First-principles data

r2SCAN+rVV10 run on P₄O₆Se(101̄) slab (P2₁/c) finished: specific surface energy = 0.14 J/m2
r2SCAN meta-GGA run on orthorhombic CaHfO3 (Pnma) finished: shear modulus G = 101 GPa, Young's modulus E = 253 GPa
r2SCAN meta-GGA run on Li₈Mg₄Hg₃ZnP₈ (Pm) finished: bulk modulus K = 54 GPa
r2SCAN meta-GGA run on Zr₆N₅ (C2/m) finished: shear modulus G = 124 GPa, Young's modulus E = 315 GPa
r2SCAN+rVV10 run on HgGa₂(112̄0) slab (P3̄m1) finished: specific surface energy = 0.66 J/m2
AMSET without the carriers' screening of phonons (r2SCAN's bands fitted to HSE06's, with spin-orbit coupling) run on Bi₃ScS₆ (R3̄) finished: relative contribution of polar optical phonons to hole scattering in the pure crystal at 900 K = 97 %, ratio of the maximum p-type power factor along the best axis to the worst-axis power factor at the same carrier concentration (AMSET, 900 K) = 1.4, maximum p-type power factor along the best axis at 900 K from AMSET = 5.1 μW/(cm K²), electrical conductivity σ computed with AMSET for 10¹⁹ cm⁻³ hole doping at 900 K = 2 S/cm, hole mobility at p = 10¹⁹ cm⁻³ and 900 K (AMSET) = 1 cm2/V·s
r2SCANh run on LiZnNbO₄ (Imma) finished: calculated electronic band gap = 3.17 eV
r2SCAN meta-GGA run on Hf₃GeO₈(100) slab (I4̄2m) finished: specific surface energy = 1.68 J/m2
HSE06 hybrid DFT run on GaN finished: calculated min. direct gap = 3.20 eV, calculated energy gap including spin-orbit interaction = 3.19 eV [expt.: band gap 3.39 eV (300 K), band gap 3.4 eV (wurtzite, optical)]
Boltzmann equation in r2SCAN+rVV10 run on Au3SbS3 (R3c), temperature: 300 finished: average κ_L at 300 K (BTE, r2SCAN) = 1.08 W/m-K, lattice thermal conductivity along the least conductive direction at 300 K (BTE, r2SCAN) = 0.93 W/m-K, ratio of maximum to minimum directional lattice thermal conductivity at 300 K from the Boltzmann transport equation with the r2SCAN functional = 1.49, average phonon broadening relative to mode frequency at 300 K from the BTE with the r2SCAN functional = 1.55 %, off-diagonal share of the lattice thermal conductivity at 300 K from r2SCAN Boltzmann transport = 8.49 %
r2SCAN, from the optical spectrum run on Li2PtIn (P63/mmc) finished: Drude plasma energy ħω_p = 6.48 eV
HSE06 hybrid DFT run on MgAlNOF₆ (Ima2) finished: calculated electronic band gap = 3.45 eV
r2SCAN meta-GGA run on elpasolite-type Cs₂AgInF₆ finished: volume = 18.6 Å³ per atom
r2SCAN+rVV10 run on ScSbTe₃(111̄) slab (C2/c) finished: specific surface energy = 0.29 J/m2
r2SCAN meta-GGA run on ThSn₄(112) slab (P4/mmm) finished: work function φ = 4.01 eV
r2SCAN+U run on K₆AlVO₆ (Cm) finished: bulk modulus K = 45 GPa
r2SCAN's bands fitted to HSE06's (with spin-orbit coupling) run on CuAuWTe4 (I222), temperature: 600, bands: hse06, carriers: holes, doping: 19 finished: E_CBM − E_VBM of the bands used (HSE06+SOC) = 0.94 eV
r2SCAN meta-GGA run on Hg₂Nb₂O₇ (Fd3̄m) finished: theoretical density = 8.06 g/cm³, E_hull (compound itself excluded from the hull) = -11 meV atom⁻¹, cohesion energy = 5.06 eV per atom
r2SCAN+U run on HfTi₃O₈ (P4̄m2), temperature: 300 finished: c-axis lattice thermal conductivity at 300 K from the Boltzmann transport equation with r2SCAN+U = 1.60 W/m-K
r2SCAN meta-GGA run on Sc₃HfN₄ (P6₃/mmc) finished: spin polarization P of the electric current (P < 0 for minority spin) = 0.00 %, minimum plasma frequency over all directions = 1.59 eV, largest principal plasma frequency = 3.07 eV, resistivity × mean free path (ρλ) = 25.8 10⁻¹⁶ Ω m², ρ × λ (best axis) = 19.9 10⁻¹⁶ Ω m², (ρλ)_max (worst axis) = 62.1 10⁻¹⁶ Ω m²
a learned potential, harmonic, on a structure that the potential relaxed and DFT didn't run on CoGeNb₂O₈ (Cmmm) finished: minimum optical mode frequency at Γ from a machine-learning force field (MLFF, imaginary modes negative) = -74 cm^-1, maximum phonon frequency at Γ from a machine-learned interatomic potential (no NAC) = 853 cm^-1, lowest phonon frequency at cell-doubling wavevectors from a machine-learning potential (negative if imaginary) = -68 cm^-1, most negative phonon frequency (MLIP, 0 if no imaginary modes) = -74 cm^-1, maximum phonon frequency (machine-learning potential) = 873 cm^-1
the Boltzmann equation for a metal (r2SCAN, scaled by Ziman's formula, with PBEsol's spin-orbit correction) run on ThIrPd₂ (P4/mmm), spin-orbit: if heavy finished: Ziman resistivity ρ_e-ph at T = 77 K (r²SCAN plus SOC correction, if any) = 4.12 μΩ cm
r2SCAN+rVV10 run on BaPr5P4 (R-3m) (remark: 4f moments left out) finished: site magnetic moment (max.) = 0.21 μB, volume magnetization μ_0M = 0.00 T, magnitude of the spin polarisation of the Fermi-level density of states = 0.00 %, energy gain of the FM state over the most stable alternative spin configuration = -10 meV per magnetic atom
r2SCAN+rVV10 run on TlYTe4 (P4/nbm) finished: vertical energy spacing from the valence band edge to the next band below = 0.80 eV, closest approach in energy of the top valence band to the next lower band around the VBM = 0.73 eV, energy separation between the VBM and the opposite-spin valence band edge = 0.00 eV
Boltzmann equation in r2SCAN run on CuTaWSe₄ (Pmn2₁), temperature: 300 finished: average κ_L at 300 K (BTE, r2SCAN) = 9.74 W/m-K, lattice thermal conductivity along the least conductive direction at 300 K (BTE, r2SCAN) = 3.72 W/m-K, ratio of maximum to minimum directional lattice thermal conductivity at 300 K from the Boltzmann transport equation with the r2SCAN functional = 3.51, average phonon broadening relative to mode frequency at 300 K from the BTE with the r2SCAN functional = 1.17 %, off-diagonal share of the lattice thermal conductivity at 300 K from r2SCAN Boltzmann transport = 0.79 %
r2SCAN meta-GGA run on Mn₃Ta₂O₈(121) slab (I4₁/a) finished: valence band maximum below the vacuum level = 4.61 eV
HSE06 hybrid DFT run on Be₃CoS₄ (I4̄2m), temperature: 300 finished: τ_4ph⁻¹/τ_tot⁻¹ for heat-carrying phonons at T = 300 K (HSE06, Boltzmann equation) = 4.6 %, phonon mean free path at 50% cumulative lattice thermal conductivity at 300 K (BTE, HSE06) = 206.3 nm
isotropic Eliashberg theory in r2SCAN run on La₂Rh₅PdB₄ (Pmmm), spin-orbit: if heavy finished: isotropic Migdal–Eliashberg critical temperature = 2.2 K
r2SCAN meta-GGA run on LiGa4GeO8 (F-43m) finished: volume = 10.4 Å³ per atom
r2SCAN's bands fitted to HSE06's (with spin-orbit coupling) run on In4Se5 (C2), temperature: 600, bands: hse06, carriers: electrons, doping: 19 finished: E_CBM − E_VBM of the bands used (HSE06+SOC) = 1.01 eV
r2SCAN meta-GGA run on ScZrTiB6 (P6mm) finished: shear modulus G = 240 GPa, Young's modulus E = 535 GPa
r2SCAN meta-GGA run on InS (Fm-3m) finished: volume = 22.4 Å³ per atom [expt.: InS (Pnnm): volume 23.29 Å³/atom (diffraction)]